DFT results

vdW-DF3-opt2 predicts that orthorhombic Ti8PbGe3 (space group Imm2) has a calculated band gap E_g of 0.0 eV. HSE06+D3(BJ) predicts that monoclinic Hg2AtBr3 (space group Cm) has a calculated band gap E_g of 2.7 eV. LDA predicts that rhombohedral ZrOHI (space group R-3m) has a calculated band gap E_g of 2.1 eV. GW (G0W0@r²SCAN) predicts that trigonal Na3In2GaO6 (space group P-31m) (uniaxial strain ∥ [0001]: +2%, transverse dimensions constant) has a calculated band gap E_g of 3.9 eV. LDA (VWN) predicts that HfCo2B2 (space group I4/mmm) has a calculated band gap E_g of 0.0 eV. r²SCAN+D3(BJ) predicts that trigonal InAl3P3Sb (space group P3m1) has a calculated band gap E_g of 0.8 eV. HSE06 predicts that tetragonal TaZn2Sb (space group I-4m2) has a calculated band gap E_g of 0.0 eV. PBEsol predicts that trigonal NbSi5C4Ge2 (space group P3m1) has a calculated band gap E_g of 0.0 eV. HSE06 gives trigonal Cu2ZrP2 (space group P-3m1) a calculated band gap E_g of 0.0 eV. WC gives trigonal Cd2Hg2SeTe3 (space group P3m1) a calculated band gap E_g of 0.0 eV. LDA predicts that C6H4ClNO2 (space group P1) (at 4 GPa) has a calculated band gap E_g of 2.7 eV. HSE06 gives monoclinic Ag2Ga2TeS3 (space group C2) a calculated band gap E_g of 1.9 eV. DD-r²SCANH gives Li4OCl2 (space group I4/mmm) a calculated band gap E_g of 8.7 eV. DD-r²SCANH gives monoclinic Cs2Li2SnO4 (space group C2/m) (with the lattice vectors of Rb2Li2SnO4) a calculated band gap E_g of 6.2 eV. LDA predicts that ScGaAl2N4 (space group P2/m) has a calculated band gap E_g of 1.7 eV. In experiments on unstrained Ca3WO6 (P21/c), the band gap is 3.6 eV (powder, diffuse reflectance). PBEsol gives monoclinic Ca3WO6 (space group C2/m) (uniaxial strain ε = +1.5% along [100]) a calculated band gap E_g of 3.1 eV. HSE06 gives monoclinic Sn2Se3 (space group C2/m) a calculated band gap E_g of 0.0 eV. Measurements on MgZn3Te4 (alloy, F-43m) find a band gap of 2.4 eV (UV-vis-NIR transmittance). r²SCAN+D3(BJ)-ATM predicts that monoclinic MgZn3Te4 (space group Pm) has a calculated band gap E_g of 1.9 eV. HSE06 gives MgHg3SeTe3 (space group R3m) a calculated band gap E_g of 0.2 eV. In the lab, Cu2ZnSiTe4 (stannite, I-42m) at ambient pressure shows a band gap of 1.47 eV (300 K, direct). GW (G0W0@HSE06) predicts that stannite-type Cu2ZnSiTe4 (at 1.5 gigapascals) has a calculated band gap E_g of 1.2 eV. r2SCAN gives Ti3Nb3C4Si2 (space group P3m1) a calculated band gap E_g of 0.0 eV. HSE06 predicts that orthorhombic HfZrO4 (space group Pmn2_1) (uniaxial strain ε = -3% along [100]) has a calculated band gap E_g of 4.3 eV. Measurements on unstrained GeS2 (phase not stated) find a band gap of 3.4 eV. HSE06+D3(BJ) predicts that tetragonal GeS2 (space group P4_2/nmc) (strained +1.2% in shear between [100] and [001]) has a calculated band gap E_g of 2.4 eV. HSE06 predicts that hexagonal Mo4InC2As (space group P-6m2) has a calculated band gap E_g of 0.0 eV.